First-principles data

| compound | space group | functional | mean atomic volume [Å³/atom] | measured |
|---|---|---|---|---|
| BLi3S3 | Pnma | r2SCAN meta-GGA | 18.1 | volume 18.05 Å³/atom (293 K, diffraction) |
| Cd5OS4 | I-4m2 | r2SCAN meta-GGA | 23.1 | - |
| CaPO3F·2H2O | P-1 | r²SCAN+rVV10 | 9.9 | volume 10.41 Å³/atom (diffraction) |
| F6LiSb | R-3 | r2SCAN meta-GGA | 12.7 | - |